crystal; space group; system; theory; result; observed
TiTaSi2; Pmm2; -; PBEsol; "lattice parameter a 3.510 Å; b lattice parameter 3.774 Å; c-axis lattice parameter 4.487 Å; mass per unit volume 7.963 g/cm³; mean nearest-neighbour distance 2.585 Å"; -
alpha-Na₂MoO₄; -; +1% uniaxial deformation along [001], cell otherwise fixed; rev-vdW-DF2; calculated lowest direct band-gap energy E_dir 4.463 eV; unstrained Na2MoO4 (Fd-3m): optical gap = 4.57 eV (absorption edge from [F(R)hv]^2 plot, UV-Vis diffuse reflectance)
Na₂PtO₂; Immm, No. 71; +1.5% [001] uniaxial strain; r²SCAN; static εr 8.3; -
PbCd₂F₆; I4/mmm, No. 139; (001) plane strained biaxially by +3%; PBE; strain along the (001) plane normal -2.103 %; -
MoW₂N₃; I4/mmm, No. 139; pressurized to 4 GPa; r²SCAN; atomic volume 10.2 Å3/atom; -
wurtzite MgO; -; -0.8% [11̄00] uniaxial strain; MACE-MPA-0+D3(BJ) (machine-learned potential); "strain energy 0.294 meV/atom; uniaxial normal stress (compression negative) -1.004 GPa"; -
Sb₄S₃Se₃; Pm, No. 6; +1% [010] uniaxial strain; HSE06; calculated electronic band gap 1.40 eV; Sb4S3Se3 (alloy, Pnma): band gap = 1.33 eV (nanostructure, optical absorption)
ScAlN2; R-3m; -; LDA; calculated electronic band gap 0.59 eV; -